DFT results

At the GGA-PBEsol level, InBP2 (P-4m2) shows an average volume per atom of 18 Å³/atom. According to PBE+D3, tetragonal ordered In0.8Al0.2As (I-4m2, No. 119) (uniaxial [100] strain of -1.6%) has an average volume per atom of 28 Å³/atom. According to GGA-PBEsol, Na3AgO (Pm-3m) (-2.4% biaxial strain in the (001) plane) has an average volume per atom of 19 Å³/atom. According to PET-MAD-S 1.6 (machine-learned potential), rhombohedral ordered MgS0.6Se0.4 (R3m, No. 160) has an average volume per atom of 24 Å³/atom. According to GGA-PBE, hexagonal FeNNa (P6_3mc, No. 186) ((10-10) in-plane biaxial strain of +1%) has an average volume per atom of 13 Å³/atom. At the GGA-PBEsol level, Mo6PtAl (P-4m2) shows an average volume per atom of 15 Å³/atom. According to GGA-PBE, Nb9Ni4Ga (I4/mcm) has an average volume per atom of 16 Å³/atom. At the r²SCAN level, InGaAl2Sb4 (P-4m2) shows an average volume per atom of 31 Å³/atom. At the PET-OMat-S (machine-learned potential) level, tetragonal AlAs8Ga6In (I-42m, No. 121) (uniaxial [100] strain of -1%) shows an average volume per atom of 24 Å³/atom. At the GGA-PBE level, trigonal ordered Mg0.5Cd0.5 (P3m1, No. 156) ((0001) in-plane biaxial strain of +1.5%) shows an average volume per atom of 23 Å³/atom. In experiments on unstrained Mg0.5Cd0.5 (Pmma), the volume is 21.31 Å³/atom (diffraction). According to GGA-PBE, rhombohedral BNbSi2 (R3m, No. 160) has an average volume per atom of 14 Å³/atom. According to MACE-MPA-0 (machine-learned potential), PtPd2Ni3Si3 (Pm) has an average volume per atom of 13 Å³/atom. At the PET-OMAD-S (machine-learned potential) level, monoclinic ordered Ge0.75Si0.25O2 (P2, No. 3) ((100) in-plane biaxial strain of -1.5%) shows an average volume per atom of 9 Å³/atom. At the PBEsol+D3(BJ) level, trigonal ordered In0.5Ga0.5As (P3m1, No. 156) ((10-10) in-plane biaxial strain of -3%) shows an average volume per atom of 24 Å³/atom. According to PBE+D3, monoclinic ordered Sn0.5Ge0.25Si0.25 (Pm, No. 6) has an average volume per atom of 29 Å³/atom. At the Stillinger-Weber (force field) level, orthorhombic CdSSeZn (Pmm2, No. 25) shows an average volume per atom of 24 Å³/atom. At the PBE+D3(BJ) level, orthorhombic As2GaIn2P (Imm2, No. 44) shows an average volume per atom of 26 Å³/atom. At the MACE-MPA-0 (machine-learned potential) level, tetrataenite (FeNi) ((001) in-plane biaxial strain of -1.2%) shows an average volume per atom of 11 Å³/atom. Measurements on unstrained FeNi (P4/mmm) find a volume of 11.49 Å³/atom (diffraction). According to r2SCAN+rVV10, monoclinic SSe2 (C2, No. 5) ((001) in-plane biaxial strain of -2%) has an average volume per atom of 25 Å³/atom. At the PBE+D3(BJ) level, hexagonal AlB7P8 (P-6m2, No. 187) (under 1.5 GPa) shows an average volume per atom of 15 Å³/atom. According to MACE-MPA-0 (machine-learned potential), CuAu-ordered Al0.5Ga0.5N (P-4m2, No. 115) has an average volume per atom of 11 Å³/atom. According to GGA-PBEsol, cubic Co4MoTi (F-43m, No. 216) (uniaxial [111] strain of +0.5%) has an average volume per atom of 12 Å³/atom. According to revPBE, MgCoTe2 (P-4m2) (remark: not the ground state; doubtful) has an average volume per atom of 32 Å³/atom. According to EAM (force field), CuAl5 (P-3m1) (-4.5% uniaxial strain along [0001]) has an average volume per atom of 16 Å³/atom.